Simulation summary

CdNiCl₄ [C2/m, #12]
functional: rVV10
V/N: 22.5 A^3/atom

SnReS2Te2 [Pmn21]
functional: r2SCAN+D3(BJ)
near-Fermi-level density of states (DOS, window half-width ≈ 0.4 eV): 0.460 states/eV per atom

TiCoAl₂ [R3m, #160]
functional: PET-OMat-S (machine-learned potential)
softest optical mode frequency at q = 0 (negative if unstable): 70.19 cm⁻¹

matlockite (PbFCl), -4.5% uniaxial deformation along [001]
functional: LDA
theoretical bandgap energy: 3.27 eV
lab value: unstrained PbFCl (P4/nmm): optical gap = 4.59 eV (single crystal, transmission edge)